Computed values

- MoN2 (P63/mmc), +2.4% uniaxial strain parallel to [11-20]: r²SCAN+rVV10 atomic volume 9.5 Å³ per atom
- LaNi2P2 (I4/mmm), pressure: 7.5 GPa: SCAN atomic volume 14.5 Å³ per atom [experiment: LaNi2P2 (I4/mmm) at ambient pressure: volume 15.47 Å³/atom (diffraction)]
- In2GaP3 (I-4m2), pressure: 8 GPa: PBEsol atomic volume 21.5 Å³ per atom
- Ba2MgS2Cl2 (I4/mmm): r²SCAN+D3(BJ) atomic volume 27.3 Å³ per atom
- GeSi2 (P-3m1), +3% biaxial strain in the (0001) plane: PET-OMat-S (machine-learned potential) atomic volume 22.5 Å³ per atom
- α-As2Te3 (C2/m), -3% uniaxial strain along [001]: r²SCAN+D3(BJ)+SOC atomic volume 28.7 Å³ per atom [experiment: unstrained As2Te3 (C2/m): volume 28.45 Å³/atom (diffraction)]
- Mg4CuGa (I422), ε_biax = -1.5% in the (100) plane: HSE03 atomic volume 19.3 Å³ per atom
- MgCu2In (Fm-3m): MS2 atomic volume 15.4 Å³ per atom
- hexagonal Cr2N: PBEsol atomic volume 9.3 Å³ per atom [experiment: volume 9.97 Å³/atom (diffraction)]
- TiMo7 (Cmmm): r2SCAN atomic volume 15.6 Å³ per atom
- Ti4BC3 (Cm): PBEsol atomic volume 9.5 Å³ per atom
- RbCN (Pmmn): r2SCAN atomic volume 26.3 Å³ per atom